DFT results

Q: What does vdW-DF2 give for IrAg₂Cu₃ (P2/m, No. 10) (remark: without LO-TO splitting)?
A: The top optical phonon is 204 cm-1.

Task: estimate the r²SCAN result for Hf2SnSb3 (P-4m2) (+2.25% biaxial strain in the (100) plane, other dimensions held) (remark: without LO-TO splitting).
Answer: top optical phonon 184 cm-1

Task: estimate the HSE result for AgCdBi (C2/m, No. 12) (remark: without LO-TO splitting).
Answer: top optical phonon 132 cm-1

Q: What does SevenNet-0 (machine-learned potential) give for PtCuAl (P-3m1) (remark: without LO-TO splitting)?
A: The top optical phonon is 248 cm-1.

Q: What does GGA-PBEsol give for Ba₃FeBi₂O₉ (P3̄m1, No. 164) ([112̄0], [11̄00] shear strain component = +2.25%) (remark: without LO-TO splitting)?
A: The top optical phonon is 539 cm-1.

Task: estimate the HSE result for WC-type MoP ([112̄0], [0001] shear strain component = +3.6%) (remark: without LO-TO splitting).
Answer: top optical phonon 454 cm-1
When unstrained MoP (P-6m2) is measured, the highest zone-centre phonon is 409 cm⁻¹ (single crystal, Raman at room temperature).

Q: What does r²SCAN give for YZnPO (R-3m) (+6.75% shear strain between [1-100] and [11-20]) (remark: without LO-TO splitting)?
A: The top optical phonon is 469 cm-1.

Q: What does GGA-PBEsol give for GeSi7C2 (R3m) (-3% biaxial strain in the (0001) plane, other dimensions held) (remark: without LO-TO splitting)?
A: The top optical phonon is 773 cm-1.

Q: What does HSE give for Pb2AlNbO6 (I4/m) (remark: without LO-TO splitting)?
A: The top optical phonon is 829 cm-1.

Task: estimate the PET-OMat-S+D3(BJ) (machine-learned potential) result for Ba₂HfPdO₆ (Fm3̄m, No. 225) (remark: without LO-TO splitting).
Answer: top optical phonon 731 cm-1

Q: What does GGA-PBEsol give for SrOs₂O₆ (P3̄1m, No. 162) (remark: doubtful: differences from other cells or methods may come from unequal k-meshes, smearings or other settings; without LO-TO splitting)?
A: The top optical phonon is 655 cm-1.

Task: estimate the DFT-LDA result for Bi₂S₃ (C2/m, No. 12) (remark: without LO-TO splitting).
Answer: top optical phonon 266 cm-1